{"compound": "rock-salt GaN", "space_group": "Fm-3m", "expt.": "GaN (hexagonal, P63mc): band gap = 3.4 eV", "method": "DFT-LDA", "theoretical E_gap [eV]": 0.4}
{"compound": "Li2AgIn", "space_group": "F-43m", "system": "neutral Ag-on-Li antisite (next to 4 Ag and 4 Li), 32-atom cell", "method": "GGA-PBEsol", "D(E) averaged from about 0.4 eV below to about 0.4 eV above EF [states/eV per atom]": 0.324}
{"compound": "ZnCdHg2S4", "space_group": "P-42m", "method": "MACE-MPA-0 (machine-learned potential)", "vt (polycrystal) [km/s]": 1.749, "elastic Debye temperature θD [K]": 200.2}
{"compound": "Cu2TlSe2", "space_group": "I4/mmm", "expt.": "a = 3.852 Å (X-ray diffraction)", "method": "GGA-PBEsol", "lattice parameter a [Å]": 3.778, "c-axis lattice parameter [Å]": 14.13, "theoretical density [g/cm³]": 8.055, "average nearest-neighbour interatomic distance [Å]": 2.615, "smallest interatomic separation [Å]": 2.435}
{"compound": "Cd2PbHg3S3Se3", "space_group": "P31m", "method": "r²SCAN", "remark": "doubtful: it includes the strain energy of another functional's geometry", "formation energy per atom [eV per atom]": -0.4}
{"compound": "rhombohedral germanium monoselenide", "space_group": "R3m", "system": "2D form, thickness of 2 layers", "expt.": "GeSe (orthorhombic (GeS-type, Pnma)): ionisation energy = 5.47 eV (photoemission)", "method": "GGA-PBEsol", "remark": "doubtful", "ionisation energy [eV]": 5.5}
{"compound": "Al3BN4", "system": "sheet", "method": "PBE+D3", "theoretical E_gap [eV]": 3.3}
{"compound": "BiSbSe2Te", "space_group": "R-3m", "system": "2D form, 1-layer", "method": "PBE+D3(BJ)", "cleavage energy [J/m2]": 0.4}